DFT results

Experimentally, CdS (F-43m) has a volume of 24.81 Å³/atom (diffraction). Within HSE06+D3, cadmium sulfide (CdS) in R-3m, #166 is found to have a cell volume per atom of 23.8 A^3/atom. rubidium azide (RbN3) in C2/m, #12 was studied in HSE06 hybrid DFT, where its calculated smallest direct band-gap energy Eg,dir equals 5.80 eV. Within r2SCAN meta-GGA, URe3C in Pm-3m, #221 is found to have a bulk modulus B0 of 304 GPa. Pb4SCl6 in Imm2, #44 was studied in r2SCAN meta-GGA, where its electronic dielectric permittivity εel (r2SCAN meta-GGA) equals 5.24. Within r2SCAN+rVV10, sodium tin trichloride (NaSnCl3) in Pna21, #33 is found to have a piezoelectric d coefficient for hydrostatic loading of 31.1 pC/N, a minimum principal converse piezoelectric coefficient d with the field along the polar axis of -9.9 pC/N, a largest shear component of the piezoelectric tensor dij of 43.5 pC/N and a highest piezoelectric coupling k² for thickness-shear vibration of 10.9 %. When TlAgTe2 (I-4m2) is measured, the formation enthalpy is -71.51 kJ/mol (298 K, EMF). Within r2SCAN meta-GGA, TlAgTe2 in I-4m2, #119 is found to have a ΔHf of -0.14 eV atom⁻¹. K3Na2I5 in Immm, #71 was studied in r2SCAN+rVV10, where its cell volume per atom equals 38.9 A^3/atom. Zr2Cu in I4/mcm, #140 was studied in r2SCAN+rVV10, where its net magnetization equals 0.00 μB/atom. Cs3KHBr5 in P-62m, #189 was studied in r2SCAN+rVV10, where its ρ equals 4.04 g/cm³, its energy above the convex hull of competing phases equals -4 meV per atom and its E_coh per atom equals 3.00 eV atom⁻¹. Within r2SCAN meta-GGA, Pb2GaTaO6 in R3, #146 is found to have an electron DOS mass of 0.78 m_0, an effective electron mass mn* in the direction of lowest mass of 0.35 m_0, an effective electron mass mn* in the direction of largest mass of 0.35 m_0, a splitting between the lowest and next conduction bands at the conduction band minimum of 0.88 eV, a hole density-of-states effective mass of 1.63 m_0 and a smallest principal effective mass of holes of 0.65 m_0. Within GGA-PBEsol, Sr2ThS3 in C2/m, #12 is found to have a ρ of 5.66 g/cm³ and a total density of states (TDOS) at EF of 0.48 per eV per atom. Sc2MgRu in P4/mmm was studied in phonons alone in PBEsol, at 300 K, where its electron λ_mfp(300 K) equals 12.5 nm.